DFT results

ordered Ga0.2Al0.8Sb (Imm2) was studied in PET-OMat-S (machine-learned potential), where its formation energy from the elements equals -0.14 eV/atom.
Within vdW-DF-cx, a neutral Ti vacancy in 1T-TiTe2 (P-3m1) (27-atom cell) is found to have a D(E) averaged from about 0.4 eV below to about 0.4 eV above EF of 0.510 states/eV per atom.
Within PBE, the (110) surface of rock-salt ZrN (Fm-3m) (11.4 Å film) is found to have a mean distance to the closest neighbouring atom of 2.222 Å, a separation of the film's two opposite outermost atomic planes of 9.549 Å and a separation of the closest pair of atoms of 2.167 Å.
Neutral F_i in SbSeI (Pnma) (24-atom supercell, referenced to the pure elements) was studied in PBEsol+D3(BJ) (remark: doubtful: it includes the strain energy of another functional's geometry), where its E_f equals -1.70 eV.
The (11-20) surface of ScCu2InO4 (P-3m1) (8.1 Å film) was studied in WC (remark: doubtful: it includes the strain energy of another functional's geometry), where its surface energy γ equals 1.13 J/m2.
PbGeO4 (Pmn21) was studied in LDA, where its a equals 3.123 Å, its lattice parameter b equals 9.566 Å and its unit cell dimension c equals 4.582 Å.
Within revPBE, tetrataenite (FeNi) (remark: doubtful: the cell and its end members may not have kept one structure) is found to have an enthalpy of mixing ΔH_mix with respect to pure Fm-3m nickel and Fm-3m iron of -195.8 meV per atom.
Nb_Mo in ordered W0.5Mo0.5O3 (P4/nmm) (1 out of 4) was studied in r2SCAN, where its calculated HOMO-LUMO energy gap ΔEHL equals 0.000 eV.
A nanosheet of hexagonal GaTe (P63/mmc) (2-layer stack) was studied in LDA, where its E_vac − E_CBM equals 4.23 eV.
The (100) face of B2Te5 (I4/m) (7.6 Å thick film) was studied in r2SCAN, where its surface energy γ equals 0.20 J/m2.
ordered Sn0.25Ge0.125Si0.625 (Pm) was studied in r2SCAN (remark: doubtful), where its electron band mass equals 0.34 m₀.
Within PBE, Li3AgCl3Br (I4mm) is found to have a bulk modulus B0 of 26 GPa.
A neutral Sc vacancy (site 2 of 3) in Sc3In3AlN7 (Cm) (28-atom cell, from the pure elements) was studied in PBEsol, where its E_f equals 9.05 eV.
The (001) surface of PdSe2 (Pa-3) (9.5 Å film) was studied in r2SCAN, where its calculated energy band gap equals 0.00 eV. Measurements on bulk PdSe2 (layered pentagonal, Pbca) find a band gap of 0.49 eV (300 K, photoconductor spectral response).
Al_Ge in MgCoGeO4 (Imma) (1 out of 4) was studied in PBEsol+U (remark: doubtful), where its total spin moment ms of the cell equals 0.000 Bohr magnetons and its max. atomic spin moment ms equals 2.805 Bohr magnetons.
Within PET-OMat-S (machine-learned potential), the (010) face of TiNbSi2 (Immm) (6.7 Å thick film) is found to have a surface energy γ of 1.10 J/m2.